DFT results

SrBaI₄ (#29); HSEsol; calculated least direct gap: 4.82 eV; density: 4.70 g/cm³
SnK₂As₂ (#72); DFT-HSE06; calculated least direct gap: 1.87 eV
Hg₂GeSe₄ (#82); HSEsol; calculated least direct gap: 1.21 eV; calculated band gap with spin-orbit coupling: 1.08 eV; density: 7.20 g/cm³; energy above competing phases: -13 meV/atom; vs measured: band gap 1.17 eV (low-temperature tetragonal), band gap 1.17 eV (powder, UV-vis diffuse reflectance), density 7.179 g/cm³ (tetragonal, low-temperature modification, calculated from X-ray cell)
Na₂H₃F₅ (#38); DFT-HSE06; calculated least direct gap: 9.13 eV; density: 2.03 g/cm³